Computed values

According to PBE0@PBE, cubic SnS2 (Fd-3m, #227) (+1.6% uniaxial strain along [111]) has a theoretical band gap of 2.67 eV. As measured, unstrained SnS2 (hexagonal, P-3m1) has a band gap of 2.3 eV.
According to optB88-vdW, Al6AsP2Sb3 (Cm) (+0.8% uniaxial strain along [001]) has a theoretical band gap of 0.39 eV.
According to PBE+D3(BJ), monoclinic LuNbP2I2 (Pm, #6) has a theoretical band gap of 1.04 eV.
At the HSE06 hybrid DFT level, tetragonal La2ScAlO6 (P4/mmm, #123) (at 1.5 GPa) shows a theoretical band gap of 4.37 eV.
According to DFT (PBE), tetragonal ordered Cd0.5Zn0.5Se (P-4m2, #115) has a theoretical band gap of 0.69 eV. Measurements on Cd0.5Zn0.5Se (alloy, F-43m) find a band gap of 2.1 eV (experimental value quoted from Adachi's 2009 compilation).
At the r2SCAN meta-GGA level, orthorhombic Pb2ZrTiO6 (Pmm2, #25) (+0.5% biaxial strain in the (100) plane) shows a theoretical band gap of 2.66 eV.
According to HSE06 hybrid DFT, InAl2As3 (P3m1) has a theoretical band gap of 1.70 eV.
According to GW (G0W0 from PBE), cubic KCdF3 (Pm-3m, #221) (on the lattice of KZnF3) has a theoretical band gap of 6.26 eV.
According to DFT (PBEsol), pyrochlore Cd2Ta2O7 (+1.5% biaxial strain in the (110) plane) has a theoretical band gap of 1.88 eV. In the lab, unstrained Cd2Ta2O7 (Fd-3m) shows a band gap of 3.35 eV.
According to DFT-LDA, monoclinic AuAg7InSn (Pm, #6) has a theoretical band gap of 0.00 eV.
According to DFT (PBEsol), rhombohedral SrHfNi2Sb2 (R3m, #160) (-1% uniaxial strain along [1-100]) has a theoretical band gap of 0.00 eV.
At the mBJ level, rhombohedral Ag3SbSe3 (R3c, #161) (on the lattice of Ag3AsSe3) shows a theoretical band gap of 0.86 eV.
According to PBE+D3, Ga4PAs3 (Pm) (at 2 GPa) has a theoretical band gap of 1.01 eV. Measurements on Ga4PAs3 (alloy, F-43m) find a band gap of 1.72 eV (film, photoluminescence).
At the HSEsol level, tetragonal HfTiSi2O8 (I-4m2, #119) (+2.4% biaxial strain in the (001) plane) shows a theoretical band gap of 3.88 eV.
According to HSE06 hybrid DFT, cubic K2PtBr6 has a theoretical band gap of 2.17 eV.
According to r2SCAN meta-GGA, tetragonal SrTiO3 (P4mm, #99) (+0.8% biaxial strain in the (001) plane) has a theoretical band gap of 2.23 eV. As measured, unstrained SrTiO3 (perovskite) has a band gap of 3.2 eV (indirect, approximate).
According to r2SCAN meta-GGA, rhombohedral InAlPSb (R3m, #160) has a theoretical band gap of 0.51 eV.
At the vdW-DF-cx level, monoclinic Li5NbO5 (C2/m, #12) shows a theoretical band gap of 3.02 eV.
According to revPBE, HfPd5 (F-43m) (at 10 GPa) has a theoretical band gap of 0.00 eV.
According to r2SCAN+rVV10, Ba2PbHfO6 (P4/mmm) has a theoretical band gap of 0.88 eV.
According to DFT (PBEsol), tetragonal CrO (P4_2/mmc, #131) (+1.6% biaxial strain in the (001) plane, other dimensions held) has a theoretical band gap of 0.41 eV.
According to PBE0@PBE, Y3BiO4Se2 (Amm2) (-0.5% biaxial strain in the (010) plane) has a theoretical band gap of 3.34 eV.
According to PBE+D3(BJ), WMoS3Te (P3m1) (-3% biaxial strain in the (0001) plane) has a theoretical band gap of 0.58 eV.
According to DFT-LDA, SnGe2Si5 (P3m1) has a theoretical band gap of 0.00 eV.